Simulation summary

Ge4SnC3 (space group No. 156), +1.5% biaxial strain in the (0001) plane, other dimensions held
functional: PET-OMat-S (machine-learned potential)
strain energy: 4.618 meV/atom
⟨σ∥⟩ (tension positive): 2.930 GPa

ZnTe (space group No. 181)
functional: LDA
incompressibility: 61 GPa
measured: ZnTe (F-43m): bulk modulus 51 GPa

SrCl2 (space group P42/mnm)
functional: GLLB-SC
computed direct band gap: 9.704 eV
measured: SrCl2 (Fm-3m): band gap 7.5 eV (Cl K and L2)

IrNi3Si4 (space group Pm), +1% biaxial strain in the (100) plane
functional: MACE-MPA-0 (machine-learned potential)
volume per atom: 12.9 Å3/atom